Crystal, Symmetry, Case, Method, Remark, Calculated E_g [eV], experiment
Ga3Pt2, P-3m1, -, HSE, -, 0.00, -
B4P2AsSb, Amm2, -, HSE, -, 1.30, -
Au2AgGa, P4/mmm, -, SCAN+rVV10, -, 0.00, -
GaAl3N2As2, Cm, -, rVV10, -, 0.00, -
Ti2N2S, P-3m1, at the lattice parameters of Hf2N2S, HSE, doubtful, 0.45, -
B2 RhAl, -, (110) in-plane biaxial strain of -1%, HSE03, -, 0.00, -
TiZnBi, I4/mmm, [110]–[001] shear strain: +1.8%, HSE, -, 0.00, -
BiSbSeTe2, P2/m, uniaxial strain ∥ [010]: +1.5%, HSE12, -, 0.58, -
KYS2, R-3m, -, r²SCAN+SOC, -, 2.66, "KYS2 (R-3m): band gap 4.01 eV (doped, band edge in photoluminescence excitation)"
TiZn2Si, P4/mmm, -2% biaxial strain in the (001) plane, LDA, -, 0.00, -
Sc3Ru2Cu, P4/mmm, on the lattice of Ti3Ru2Cu, HSE, -, 0.00, -
Sc3S2, R-3m, -, r²SCAN, -, 0.00, -
Zr2VSi2, P4/mbm, -, HSE, -, 0.00, -
chalcopyrite ZnSiAs2, I-42d, at 1.5 GPa, HSE, -, 1.78, "ZnSiAs2 (chalcopyrite, I-42d) at ambient pressure: band gap 1.7 eV (298 K)"
ZrSn2C3, Imm2, -, PBE0-1/3, -, 3.01, -
3R-MoSe2, R3m, "-2.4% uniaxial strain along [0001], other dimensions held", HSE06+D3(BJ), -, 1.25, "MoSe2 (3-layer polytype, R3m): optical gap 1.4 eV (nanostructure, 2 layers, 4 K, photoluminescence)"
MgLa2TiO6, R-3, -, PBE0, -, 5.79, -
Ir2CuZn5, I4/mmm, at the lattice parameters of Ni2CuZn5, HSE, -, 0.00, -
Hf3TiIn, Imm2, -, HSE, -, 0.00, -
TiIrCuGa, F-43m, -, HSE, -, 0.00, -
Hf2InGa, P4/mmm, -, LDA, -, 0.00, -
GeAsSe, Pnna, uniaxial strain ∥ [010]: +1.5%, RS-DDH, -, 2.13, -
Ca2VAsO7, Cm, -, r²SCAN+D3(BJ), -, 3.99, -
InGa2B2Bi5, R3m, -, BEEF-vdW, -, 0.00, -